DFT results

Within PBE, the (100) surface of bismuth oxyselenide (space group I4/mmm, No. 139) (5.9-Å-thick slab) is found to have an average nearest-neighbor distance of 2.417 Å, a vertical distance between the film's topmost and bottommost nuclei of 4.207 Å and a min. internuclear distance of 2.135 Å.
W₄S₅Se₃ (space group Pm, No. 6) was studied in PBE+D3(BJ), where its calculated largest spacing between adjacent energy levels near the Fermi level equals 0.856 eV and its calculated energy of the lowest unoccupied state relative to the highest occupied state equals 0.856 eV.
An ultrathin sheet of Al₂SeS (space group R3m, No. 160) (3 ML) was studied in LDA (remark: doubtful), where its electron affinity χ equals 4.46 eV.
Within HSEsol, the (112̄0) surface of CdPbSeTe (space group P3m1, No. 156) (11.6-Å-thick slab) is found to have a calculated bandgap energy of 1.70 eV.
An ultrathin sheet of SnSb₂Te₄ was studied in PBEsol, where its lattice parameter along the a axis equals 4.289 Å and its thickness excluding van der Waals radii equals 11.00 Å.
Within PBEsol, the (001) surface of tetragonal γ-lithium aluminate (7.8-Å-thick slab) is found to have an average nearest-neighbor distance of 1.755 Å, a vertical distance between the film's topmost and bottommost nuclei of 6.429 Å and a min. internuclear distance of 1.669 Å.
Within HSE06@PBE, a (001) thin film of zirconia (~8 Å thick, outermost Zr replaced by Sn) is found to have a calculated bandgap energy of 3.26 eV.
The (001) surface of W2MoSi6 (space group C222) (13.3 Å film) was studied in PBE, where its surface energy σ equals 1.99 J/m².
Within vdW-DF-C09, the (001) surface of FeB-type MnB (space group Pnma) (4.1 Å film) (remark: doubtful: it includes the strain energy of another functional's geometry) is found to have a surface energy σ of 3.88 J/m².
The point defect S_As (next to 1 B) in AlBAs₂ (space group R3m, No. 160) (substitution level 1/14) was studied in LDA (remark: doubtful), where its substitutional energy equals -0.93 eV.
Within PBE, Zn substituting for In (next to 9 In and 3 Sn) in Ag3In3Sn2 (space group P3m1) (1 in 12) (remark: doubtful: it includes the strain energy of another functional's geometry) is found to have a substitutional energy of 0.35 eV.
Within r2SCAN, the (101̄0) surface of SnGe₃ (space group P3̄m1, No. 164) (7.2 Å layer with hydrogen surface passivation) is found to have an electron affinity χ of 3.70 eV.
An ultrathin sheet of Ge₂SSe (space group P2₁/m, No. 11) (1L) was studied in vdW-DF-cx, where its electron affinity χ equals 3.37 eV.
Within LDA, the (11-20) surface of GaAlP2 (space group P3m1) (3.8 Å film) is found to have a surface energy σ of 0.82 J/m².
Within PBEsol, the point defect Ga_Ge in magnesium germanium nitride (space group P3m1, No. 156) (ε_biaxial = +1.6%, strain plane (0001) in the ordered-cell basis, Ga doping level 25%) is found to have a calculated largest spacing between adjacent energy levels near the Fermi level of 0.532 eV and a calculated energy of the lowest unoccupied state relative to the highest occupied state of 0.000 eV. Measurements on MgGeN2 (Pna21) find a band gap of 4.28 eV (film, optical transmittance).
The (001) surface of rutile HfO2 (space group P42/mnm) (6.4 Å film) was studied in PBE, where its IP equals 6.44 eV.